PBEsol0 predicts that ScSi₂VO₈ (I-4m2, #119) has a computed E_gap of 3.06 eV.
GGA-PBEsol gives ordered CuSe₀.₂₅Te₀.₇₅ (P-6m2, #187) (remark: doubtful) a V/N of 18.9 Å3/atom.
GW (G0W0 from PBE) predicts that hexagonal GaN (uniaxial strain ε = -2% along [0001]) has a computed E_gap of 3.18 eV. Experiment gives unstrained GaN (wurtzite, P63mc) a band gap of 3.45 eV (298 K).
GGA-PBEsol predicts that GaPNSb (P3m1, #156) has a density of electronic states g(E) within roughly 0.2 eV on either side of the Fermi level of 0.270 states/eV per atom and an average Fermi velocity of 11.44 10⁵ m/s.
HSEsol gives LiH₂N (P4₂/ncm, #138) a computed E_gap of 4.85 eV.
GGA-PBE gives rutile ZnF2 (P42/mnm) (-3% uniaxial strain along [001]) an a of 4.855 Å, a unit-cell edge length c of 3.084 Å, a crystal density of 4.723 g/cm3, a mean NN distance of 2.049 Å, a distance from fluorine to the closest atom in its first coordination shell of 2.049 Å and a largest F–ligand distance in the first coordination shell of 2.084 Å. In experiments on unstrained ZnF2 (rutile, P42/mnm), a = 4.703, c = 3.134 Å. In experiments on unstrained ZnF2 (tetragonal, P42/mnm), the density is 4.95 g/cm³.
RPBE gives CGeSi (Imma, #74) a V/N of 15.6 Å3/atom.
SevenNet-l3i5 (machine-learned potential) gives Ti₂Sc₃N₃O₄ (Immm, #71) a V/N of 11.3 Å3/atom.
PET-OMAD-S (machine-learned potential) predicts that B₂NP (R3m, #160) (ε_biax = -2.4% in the (0001) plane, all other strains zero) has a min. optical phonon freq. at Γ (imag. as negative) of 274.2 1/cm.
GGA-PBE predicts that InCdScO₄ (R3m, #160) has a V/N of 14.1 Å3/atom.
PBE0 gives cubic InP (F-43m, #216) (uniaxial strain ε = +2.4% along [001]) a computed E_gap of 1.90 eV. In experiments on unstrained InP (cubic (-43m), F-43m), the band gap is 1.35 eV.
PET-OMAD-S (machine-learned potential) predicts that NbVC₂ (Fd-3m, #227) has a polycrystalline transverse sound velocity of 4.706 km/s and a Debye temperature (elastic) of 726.0 K.
PBE+D4 gives ordered In₀.₅Ga₀.₅Se₀.₇₅Te₀.₂₅ (P3m1, #156) a direction-averaged hole mass mh (harmonic mean) of 0.140 m_e.
PBE+D3(BJ) gives ordered In₀.₇₅Ga₀.₂₅Se₀.₇₅S₀.₂₅ (P3m1, #156) (under biaxial strain of -4.5% in the (0001) plane) an energy relative to the unstrained structure of 35.09 meV atom⁻¹ and a mean biaxial stress (tension positive) of -4.754 GPa.
vdW-DF-cx predicts that VMoS₄ (P-6m2, #187) (at 0.5 GPa) has a total magnetic moment per atom of 0.12 μB/atom.
LDA gives tetragonal In₂S₃ (under biaxial strain of -0.5% in the (001) plane) a V/N of 23.0 Å3/atom. When unstrained In2S3 (I41/amd) is measured, the volume is 23.49 Å³/atom (293 K, diffraction).
LDA gives AlTaO4 (Cmc21) (+1.5% uniaxial strain along [001]) a computed Eg^dir of 3.395 eV.
HSE06 gives CaBaAsI (Pmm2, #25) a computed E_gap of 1.25 eV.
AM05 predicts that NiCoP₂ (P4/mmm, #123) has a V/N of 10.9 Å3/atom.
GGA-PBE predicts that ordered AlSb₀.₇₅P₀.₂₅ (Amm2, #38) (ordered, space group Ima2) (remark: doubtful: it includes the strain energy of another functional's geometry) has a ΔE relative to the P-43m configuration of 9.115 meV atom⁻¹.
PET-OMat-S (machine-learned potential) predicts that PtTi₂TaSi₄ (Pmmm, #47) has a min. optical phonon freq. at Γ (imag. as negative) of -120.7 1/cm.
HSE06@PBE predicts that an isolated sheet of InS (-0.75% in-plane uniaxial strain perpendicular to the shortest lattice vector) has a computed Eg^dir of 2.542 eV.
PET-OMat-S (machine-learned potential) gives V2HfTa2C5 (Immm) (+0.8% biaxial strain in the (010) plane) an energy relative to the unstrained structure of 2.650 meV atom⁻¹ and a mean biaxial stress (tension positive) of 4.846 GPa.
optB88-vdW gives Ru4Ge3Si (R3) (+2% biaxial strain in the (11-20) plane, other dimensions held) (remark: doubtful: the gap is so narrow that the bands may be crossed or inverted) a computed E_gap of 0.04 eV.